Calculations on the (001) surface of Ta2C (Fd-3m) (4.4 Å film) with r2SCAN meta-GGA yield a density of states within about 0.2 eV of the Fermi energy of 0.586 states/eV per atom.
Calculations on Ni2Ti2GeSi (Pmn21) with DFT (PBE) (remark: doubtful: it includes the strain energy of another functional's geometry) yield a formation energy per atom of -0.7 eV atom⁻¹.
Calculations on Hf7Ba2O16 (R-3) with HSE06@PBE yield a calculated max. energy gap near EF of 5.825 eV and a calculated E_gap (HOMO-LUMO) of 5.825 eV.
With r2SCAN meta-GGA, we obtain for ZnMgSn6O8 (P1) an average electron effective mass of 0.51 m₀.
Calculations on AlBN2 (P-6m2) with DFT-LDA yield a volume of 11 Å3/atom.
With DFT (PBEsol), we obtain for the (10-10) surface of Nb2C (P-3m1) (8.1 Å film) a work function φ of 3.4 eV.
Calculations on NaGeNO(1 0 0) surface (Pca21) (11.2 Å slab) with MACE-MPA-0+D3(BJ) (machine-learned potential) yield a surface formation energy of 1.2 J m⁻².
With DFT (PBEsol), we obtain for α-gallium(III) oxide(0001) surface (R-3c) (4.5 Å slab) a valence band maximum below the vacuum level of 6.2 eV.
With DFT-LDA, we obtain for substitutional Be on the Ga site in GaInAsSb (R3m) (substitution level 1/7) a density of states within about 0.4 eV of the Fermi energy of 0.137 states/eV per atom.
Calculations on Ru3TaTi2 (P4/mmm) with DFT-LDA yield a density of states within about 0.4 eV of the Fermi energy of 0.566 states/eV per atom.
Calculations on MoTi (Cmmm) with DFT (PBEsol) yield a density of states within about 0.2 eV of the Fermi energy of 1.089 states/eV per atom and an average band velocity magnitude at EF of 4.814 10⁵ m/s.
With HSE06@PBE, we obtain for alpha-silicon nitride a calculated max. energy gap near EF of 6.090 eV and a calculated E_gap (HOMO-LUMO) of 6.090 eV. In the lab, it shows an optical gap of 5.6 eV (powder, diffuse reflectance edge).